Q: What does r2SCAN+D4 give for skippenite (Bi2TeSe2) (R-3m)?
A: The calculated Eg is 1.04 eV.
Experimentally, Bi2TeSe2 (alloy, R-3m) has a band gap of 0.25 eV (ARPES at 10-80 K).

Q: What does r2SCAN+rVV10 give for the ZnCl2(010) (Pna21)/InGaO3(10-10) (P63/mmc) interface?
A: The separation work is 0.708 J m⁻², the closest atomic contact across the interface is 1.92 angstrom and the interface dipole is 0.499 eV.

Q: What does r2SCAN+rVV10 give for the Cu(111)/TiO2(101) (rutile type) interface (remark: this method failed a lab check: a work of adhesion's change between two substrates)?
A: The ideal work of separation (W_sep) is 1.05 J m⁻², the work of adhesion (lesser of the work of separation and twice the metal surface energy) is 1.05 J m⁻² and the contact angle θ is 116 degrees.

Q: What does r2SCAN+rVV10 give for the In2Ge2O7(110) (C2/m)/Mg3P2O8(011) (P21/c) interface?
A: The separation work is 0.757 J m⁻², the closest atomic contact across the interface is 1.98 angstrom and the interface dipole is -0.151 eV.

Q: What does r2SCAN+rVV10 give for the Ag2BaGeS4(100) (I-42m)/BaO2(110) (I4/mmm) interface?
A: The separation work is 0.277 J m⁻², the closest atomic contact across the interface is 3.30 angstrom and the interface dipole is 0.660 eV.

Q: What does r2SCAN+rVV10 give for the PbTe(111) (Fm-3m)/TlSbTe2(0001) (R-3m) interface, lattice match 2?
A: The separation work is 0.752 J m⁻², the closest atomic contact across the interface is 3.26 angstrom and the interface dipole is 0.160 eV.

Task: estimate the r2SCAN+rVV10 result for Cc Cu2SiS3(010) on F-43m InSb(110).
Answer: separation work 0.381 J m⁻², closest atomic contact across the interface 2.60 angstrom and interface dipole 0.885 eV

Task: estimate the r2SCAN+rVV10 result for PdSe2O5 (C2/c).
Answer: formation energy per atom -0.73 eV atom⁻¹